Simulation summary

Na3SbS4 (I-43m)
functional: SevenNet-l3i5+D3(BJ) (machine-learned potential)
volume: 22 Å³/atom
observed: Na3SbS4 (P-421c): volume 23.39 Å³/atom (diffraction)

YGaInN3 (Cm, monoclinic)
functional: MACE-MPA-0+D3(BJ) (machine-learned potential)
volume: 15 Å³/atom

CoNiB (Fmmm, orthorhombic)
functional: SevenNet-0 (machine-learned potential)
volume: 9 Å³/atom

rock-salt lutetium monoselenide
functional: GGA-PBE
volume: 22 Å³/atom
observed: volume 21.67 Å³/atom (diffraction)

Fe2PtNi (Pmmm)
functional: EAM (force field)
volume: 12 Å³/atom

AgAu11In2Sn2 (I4/mmm, tetragonal)
functional: LDA
volume: 18 Å³/atom

rock-salt yttrium nitride
functional: LDA
volume: 14 Å³/atom
observed: volume 14.65 Å³/atom (diffraction)

Li4BrCl3 (Pm-3m)
functional: PET-MAD-S 1.6 (machine-learned potential)
volume: 18 Å³/atom

KB3H3 (Fm-3m, cubic)
functional: PET-OMat-S (machine-learned potential)
volume: 13 Å³/atom
observed: volume 12.33 Å³/atom (diffraction)

zinc tin antimonide (Fdd2, orthorhombic)
functional: rev-vdW-DF2
volume: 33 Å³/atom

TiAlSi (Fdd2)
functional: r²SCAN
volume: 15 Å³/atom

rhombohedral molybdenum disulfide
functional: LDA
volume: 17 Å³/atom
observed: volume 17.61 Å³/atom (diffraction)

ordered Ba0.75Sr0.25S (Pm-3m, cubic)
functional: PBE+D3
remark: doubtful
volume: 31 Å³/atom

LiCo3Fe3SiGe3 (R3m)
functional: GGA-PBE
volume: 12 Å³/atom

ordered In0.8Ga0.2As (Imm2, orthorhombic)
functional: PBEsol+D3(BJ)
volume: 27 Å³/atom